Simulation summary

Q: What does PBE give for MgZnO2 (space group P3m1) (remark: doubtful: it includes the strain energy of another functional's geometry)?
A: The energy per atom referenced to the C2/m structure is -41.44 meV per atom.

Task: estimate the PET-MAD-S 1.6+D3(BJ) (machine-learned potential) result for ZrPtSi (space group F-43m) (-1.5% biaxial strain in the (001) plane).
Answer: strain energy per atom 6.177 meV per atom and mean in-plane stress σ_∥ (positive = tensile) -3.611 GPa

Task: estimate the LDA result for SnMoS4 (tin molybdenum sulfide) (space group P3m1) (2 GPa).
Answer: theoretical band gap 0.00 eV

Q: What does SCAN give for rutile SnO2 (space group P42/mnm)?
A: The theoretical band gap is 1.25 eV.
In experiments on it, the band gap is 3.6 eV (tetragonal).

Task: estimate the PBEsol result for NaMgF3 (sodium magnesium fluoride) (space group Pnma).
Answer: G_VRH 43.03 GPa, E_Hill 107.6 GPa, VRH Poisson's ratio 0.250, polycrystalline P-wave velocity 6.493 km s⁻¹ and speed of sound (shear waves, polycrystal) 3.748 km s⁻¹
In the lab, it shows a shear modulus of 46.7 GPa (perovskite, 298 K, Voigt-Reuss-Hill average).

Task: estimate the PBE result for BiMn2SbO6 (space group R3) (FM spin arrangement).
Answer: cell parameter a 5.597 Å, lattice parameter c 14.09 Å, D_calc 6.992 g/cc and mean nearest-neighbor separation 2.034 Å

Q: What does PBEsol give for InAl2GaAs3Sb (space group P1)?
A: The cell volume per atom is 25.5 Å³ per atom.

Task: estimate the PBE0@PBE result for BaSrHf2O6 (barium strontium hafnium oxide) (space group P4/mmm).
Answer: theoretical band gap 6.16 eV

Q: What does PBEsol give for intermetallic CoCuAl4 (space group P4/mmm)?
A: The near-Fermi-level density of states (DOS, window half-width ≈ 0.2 eV) is 0.503 states/eV per atom.

Task: estimate the PBE result for Hf5ZrN6 (hafnium zirconium nitride) (space group P-6m2).
Answer: cell parameter a 3.156 Å, lattice parameter c 16.35 Å, D_calc 12.57 g/cc, mean nearest-neighbor separation 2.271 Å, min. Zr–1NN distance 2.296 Å and maximum first-shell bond length around zirconium 2.296 Å

Q: What does PBE give for ordered Ga0.5Al1.5O3 (space group R3)?
A: The lowest Γ-point phonon frequency excluding acoustic modes (imaginary reported as negative) is 203.2 cm⁻¹.

Task: estimate the optB88-vdW result for CuBiF4 (copper bismuth fluoride) (space group Cmmm) (8 GPa) (remark: doubtful).
Answer: near-Fermi-level density of states (DOS, window half-width ≈ 0.2 eV) 0.395 states/eV per atom

Q: What does PBE+D3(BJ) give for Bi2Te2S (space group R-3m) (ε_biax = +2.4% in the (0001) plane) (remark: without LO-TO splitting)?
A: The top zone-centre optical mode is 184 cm⁻¹.

Q: What does PBE give for CuBiO3 (copper bismuth oxide) (space group R-3c) (remark: without LO-TO splitting)?
A: The top zone-centre optical mode is 483 cm⁻¹.

Task: estimate the PBE result for intermetallic ZnPt2In3 (space group R3m).
Answer: ΔH_f -0.42 eV/atom

Q: What does MACE-MPA-0+D3(BJ) (machine-learned potential) give for AlB3N3P (space group Cm)?
A: The lowest Γ-point phonon frequency excluding acoustic modes (imaginary reported as negative) is 89.21 cm⁻¹.

Task: estimate the PET-MAD-S 1.6+D3(BJ) (machine-learned potential) result for ScAs (scandium arsenide) (space group F-43m).
Answer: cell volume per atom 27.5 Å³ per atom
In the lab, ScAs (Fm-3m) shows a volume of 20.39 Å³/atom (diffraction).

Q: What does PBEsol give for Sr6Ru2ZnO12 (strontium ruthenium zinc oxide) (space group C2/m) (ε_biax = +1.2% in the (001) plane)?
A: The strain energy per atom is 2.403 meV per atom and the mean in-plane stress σ_∥ (positive = tensile) is 2.483 GPa.

Q: What does r²SCAN+rVV10 give for TiCrN2 (titanium chromium nitride) (space group P4/mmm) (ε_biax = +1.2% in the (110) plane)?
A: The near-Fermi-level density of states (DOS, window half-width ≈ 0.2 eV) is 0.297 states/eV per atom, the ⟨v_F⟩ is 6.129 10⁵ m/s, the spin polarization ratio near the Fermi energy is -20.12 % and the maximum site-projected spin moment is 2.609 μ_B.

Task: estimate the PBE result for InGaAlP3 (indium gallium aluminum phosphide) (space group Cm) (ordered Cm structure with 57% unlike-atom pairs).
Answer: ΔH_f -0.41 eV/atom

Task: estimate the r²SCAN+rVV10 result for a sheet of SnBi2Se4 (remark: doubtful).
Answer: conduction band minimum below the vacuum level 4.91 eV

Task: estimate the r²SCAN+rVV10 result for BiAsSTe2 (space group R3m).
Answer: lowest Γ-point phonon frequency excluding acoustic modes (imaginary reported as negative) 31.51 cm⁻¹

Q: What does rVV10 give for ZrTe2 (space group P63/mmc)?
A: The bulk modulus B is 31 GPa.

Q: What does r2SCAN give for intermetallic Au2Bi (space group P63/mmc)?
A: The cell volume per atom is 21.9 Å³ per atom.
When Au2Bi (Fd-3m) is measured, the volume is 20.87 Å³/atom (diffraction).

Q: What does LDA give for HfZr2S6 (hafnium zirconium sulfide) (space group P-3m1) (remark: doubtful: it includes the strain energy of another functional's geometry)?
A: The ΔH_f is -1.69 eV/atom.

Q: What does GFN1-xTB (tight binding) give for AlB3P4 (space group Imm2)?
A: The theoretical band gap is 0.00 eV.

Task: estimate the r2SCAN result for In4Te2SeS (space group P3m1) (ε_biax = +1.5% in the (0001) plane).
Answer: electron effective mass 0.08 mₑ

Q: What does MACE-MPA-0 (machine-learned potential) give for AgGaSeTe (space group Cc)?
A: The cell volume per atom is 28.7 Å³ per atom.

Q: What does PBEsol give for Cd3SeTe2 (space group Cm)?
A: The cell parameter a is 14.91 Å, the unit-cell parameter b is 4.503 Å, the lattice parameter c is 12.68 Å, the D_calc is 5.786 g/cc and the mean nearest-neighbor separation is 2.698 Å.

Q: What does PBE+SOC give for intermetallic TaW2Re (space group F-43m)?
A: The ⟨v_F⟩ is 4.522 10⁵ m/s.

Task: estimate the GFN1-xTB (tight binding) result for Si2CGe (space group Cm) (+1.2% [010]/[001] shear strain).
Answer: theoretical band gap 0.00 eV

Q: What does PBE give for Zr2GeSiO8 (space group I-4) (remark: doubtful: it includes the strain energy of another functional's geometry)?
A: The ΔH_f is -2.78 eV/atom.